1. PtCo (Pmma): rSCAN density of states within about 0.2 eV of the Fermi level 0.791 states/eV per atom, mean Fermi velocity 3.580 10⁵ m/s, spin polarisation near the Fermi level -65.06 %, largest spin moment on one atom 2.140 μB [experiment: PtCo (CuAuI type, P4/mmm): ordered moment 1.6 μB (for Co, atomically ordered)]
2. Sn3STe2 (I4/mmm), using the Zn3STe2 cell parameters: DFT-PBEsol density of states within about 0.2 eV of the Fermi level 0.338 states/eV per atom
3. AlB2-type MoB2: revTPSS volume 8.7 Å³ per atom [experiment: volume 8.36 Å³/atom (diffraction)]
4. BiGaFe3Cr3 (Pm), uniaxial strain ε = -4.5% along [100]: DFT-PBEsol (remark: doubtful) net moment 0.70 μB per atom